With PBE, we obtain for cubic CoSe2 (Pa-3) an average volume per atom of 17 Å^3/atom. Measurements on it find a volume of 16.76 Å³/atom (diffraction).
Calculations on NaTl-type LiZn with PBEsol yield an a of 6.059 Å, a calculated density of 4.319 g/cm3 and a mean nearest-neighbor separation of 2.624 Å. Experimentally, LiZn (Fd-3m) has a = 6.222 Å (NaTl type (B32)).